- C$_2$Ge$_2$HfSi$_3$ (space group P3m1, #156): rev-vdW-DF2 density of states within about 0.2 eV of the Fermi level 0.342 states/eV per atom
- GePdTa (space group P4/nmm, #129): PET-OMAD-S (machine-learned potential) (remark: without LO-TO splitting) highest zone-center phonon 229 cm⁻¹
- PbLa2TiO6 (space group R-3): DFT-PBE (remark: doubtful) electron effective mass 1.06 electron masses
- NiSiTi (space group F$\bar{4}$3m, #216), [111] axis strained uniaxially by -0.8%: DFT-PBE volume 14.4 Å³ per atom; vs experimental value: unstrained NiSiTi (Pnma): volume = 13.19 Å³/atom (diffraction)
- Li$_2$Rh$_4$ScV (space group R$\bar{3}$m, #166): DFT-PBEsol (remark: doubtful: it includes the strain energy of another functional's geometry) formation energy -0.45 eV per atom
- ordered Sc$_{0.5}$Ga$_{0.5}$N (space group P3m1, #156): DFT-PBEsol computed smallest direct gap 2.272 eV
- AgCu$_3$Ni$_2$ (space group Pm, #6), +2.4% equibiaxial strain in (001): DFT-PBEsol volume 12.3 Å³ per atom
- MgNb$_2$O$_6$ (space group P$\bar{4}$2$_1$m, #113), [110] axis strained uniaxially by +2.25%: DFT-PBE computed band gap 2.52 eV; vs experimental value: unstrained MgNb2O6 (Pbcn): optical gap = 4.2 eV (single crystal, 15 K, optical absorption edge)
- Pb$_2$SSe$_5$Sn$_4$ (space group Cm, #8): SCAN formation energy -0.45 eV per atom
- ClPRb₄ (space group P6̄m2, #187): revPBE density of states within about 0.2 eV of the Fermi level 0.073 states/eV per atom
- LuGa3 (space group Pm-3m): DFT-r2SCAN elastic constant C44 47.77 GPa, Poisson's ratio (Hill average) 0.259, longitudinal speed of sound in a polycrystal 4.069 km/s, transverse speed of sound in a polycrystal 2.319 km/s, elastic Debye temperature 292.0 K; vs experimental value: Debye temperature = 187 K (AuCu3 type, single crystal, Bloch-Grüneisen fit to resistivity)
- CuAu-ordered GaP$_{0.5}$As$_{0.5}$ (space group P$\bar{4}$m2, #115): DFT (LDA) lattice constant a 3.884 Å, lattice constant c 5.494 Å, density 4.916 g/cm³, mean distance to the nearest neighbour 2.365 Å
- Ge$_2$SnTe$_3$ (space group P3m1, #156): DFT-PBEsol bulk modulus 42 GPa
- Al$_2$O$_6$PbZr (space group R32, #155): TPSS electron effective mass 1.34 electron masses
- YScTi2O7 (space group C2): DFT-PBEsol (remark: doubtful) electron effective mass 3.59 electron masses
- GeIn$_6$N$_8$Zn (space group P3m1, #156): GFN1-xTB (tight binding) lowest optical phonon at the zone centre (negative if imaginary) 58.01 cm⁻¹
- Sc2PbHfO6 (space group Pmn21): RPBE (remark: doubtful: it includes the strain energy of another functional's geometry) formation energy -2.78 eV per atom
- Bi$_3$Se$_4$, isolated sheet: PET-MAD-S 1.6 (machine-learned potential) formation energy -0.33 eV per atom
- ordered Mg$_{0.2}$Zn$_{0.8}$O (space group C2/m, #12): DFT-r2SCAN lowest optical phonon at the zone centre (negative if imaginary) 126.9 cm⁻¹, mean electronic relative permittivity 4.343, long-wavelength refractive index (mean over directions) 2.084
- ordered W$_{0.5}$Mo$_{0.5}$O$_3$ (space group Fm$\bar{3}$m, #225), +1.2% equibiaxial strain in (001): DFT-r2SCAN density 5.559 g/cm³, mean distance to the nearest neighbour 1.892 Å, shortest distance from Mo to its first shell of neighbours 1.863 Å, longest distance from Mo to its first shell of neighbours 1.936 Å, strain normal to the (001) plane -0.181 %
- NbTe$_2$, isolated sheet: revPBE density of states within about 0.2 eV of the Fermi level 1.042 states/eV per atom, mean in-plane Young's modulus of the sheet 53.84 N/m
- LaZn$_2$ (space group Imma, #74), +0.8% equibiaxial strain in (001): DFT-r2SCAN density of states within about 0.2 eV of the Fermi level 0.792 states/eV per atom, energy relative to the unstrained cell 0.612 meV/atom, mean in-plane stress, positive in tension 0.684 GPa
- CaLaO$_6$Ti$_2$ (space group Fm$\bar{3}$m, #225): MACE-MPA-0 (machine-learned potential) volume 12.1 Å³ per atom
- MoNbS$_8$W$_2$ (space group Pmm2, #25), +2% equibiaxial strain in (010): r2SCAN+D3(BJ) lattice constant a 3.277 Å, lattice constant b 12.13 Å, lattice constant c 5.679 Å, density 5.982 g/cm³, mean distance to the nearest neighbour 2.425 Å, shortest distance from S to its first shell of neighbours 2.414 Å